Crystal	Space group	Method	Remark	Result	observed
Na2PoO4	Pbcn	DFT (r2SCAN)	-	formation enthalpy -1.3 eV/atom	-
LiInHfTeSe6	C2	r2SCAN+rVV10	-	net magnetic moment μ 0.0 μ_B/atom	-
Cd3Se2S	Cc	G₀W₀@r2SCAN (with r2SCAN's spin-orbit coupling added)	-	calculated smallest direct gap from G0W0 with spin-orbit coupling 1.81 eV; calculated E$_{g}$,dir − E$_{g}$ (G0W0+SOC) 0.00 eV	-
LiBaMgAlSiN$_{4}$	P4$_{2}$	hybrid DFT (HSE06)	-	calculated E$_{g}$ (direct) 2.93 eV	-
Sc$_{6}$Mg$_{2}$B$_{8}$F	P3m1	DFT (r2SCAN)	the magnetic order is undecided	site magnetic moment (max.) 0.08 μB; μ_0M_s 0.03 T; abs((N_↑ − N_↓)/(N_↑ + N_↓)) at E$_{F}$ 0.00 %	-
CsLa$_{2}$YTe$_{4}$	R-3m	r2SCAN+rVV10	-	incompressibility 41 GPa	-
MoO$_{3}$	P2$_{1}$	DFT (r2SCAN)	-	calculated energy gap 2.3 eV	MoO3 (orthorhombic layered, Pnma): band gap 3.0 eV
Ba$_{13}$Au$_{14}$Sb$_{14}$	P-3	DFT (r2SCAN)	-	mean atomic volume 32 Å^3/atom	-